[DFT-PBE] fcc Ni: elastic constant C12 = 160.1 GPa, elastic constant C44 = 131.1 GPa, maximum site-projected spin moment = 0.721 μ_B, Poisson's ratio (Hill) = 0.294, longitudinal sound speed in the polycrystalline material = 6.051 km s⁻¹, v_t (polycrystal) = 3.271 km s⁻¹; vs experimental value: C12 150 GPa (rounded values), C44 118.5 GPa (298 K), ordered moment 0.6 μB (for Ni, reduced to saturation at 0 K), Poisson's ratio 0.3 (annealed), longitudinal speed of sound 6.04 km/s (polycrystal, 295 K), transverse speed of sound 3 km/s (polycrystal, 295 K)
[RPBE] Fe2 Ni1 [Fm-3m, no. 225]: elastic constant C12 = 131.5 GPa, elastic constant C44 = 7.92 GPa, maximum site-projected spin moment = 2.868 μ_B, Poisson's ratio (Hill) = 0.469, longitudinal sound speed in the polycrystalline material = 4.763 km s⁻¹, v_t (polycrystal) = 1.158 km s⁻¹